cubic ZrW24Mo7 [Fm-3m]; r²SCAN; theoretical band gap 0.0 eV
rhombohedral GaAlSb2 [R3m]; r²SCAN+rVV10; density 4.90 g/cm³; energy above competing phases 3 meV/atom; cohesive energy 3.31 eV/atom
scheelite SmVO4(114); r²SCAN; surface energy 1.0 J/m²
orthorhombic Sc2S3 [Fddd]; r²SCAN; volume 21 Å³ per atom
rhombohedral ScInO3 [R-3]; HSE06 with spin-orbit coupling where it matters, at 300 K; density-of-states mass of the electrons in HSE06 0.45 mₑ
stannite Cu2CdSnSe4 [I-42m]; r²SCAN; volume 25 Å³ per atom; vs measured: volume = 24.26 Å³/atom (diffraction)
α-PbO2-type GeO2(011); r²SCAN; surface energy 1.4 J/m²
CaSnSe2 [P4/mmm]; r²SCAN; magnetic moment 0.0 μB per atom
monoclinic GaAlTe3 [Cc]; HSE; theoretical least direct gap 1.84 eV
NiAs-type PtBi; r²SCAN; density 14.58 g/cm³; energy above competing phases -54 meV/atom; cohesive energy 4.26 eV/atom; states at Fermi level 0.44 per eV per atom
BiSb3Te6 [R-3m]; r²SCAN+D4; exfoliation energy 16.3 meV/Å²
hexagonal AlZr4N3 [P63/mmc], O_i center; revTPSS; binding energy of one added O atom 4.05 eV; volume that one added O atom takes up 1.3 Å³; change of the cell's net moment with one O atom added 0.00 μB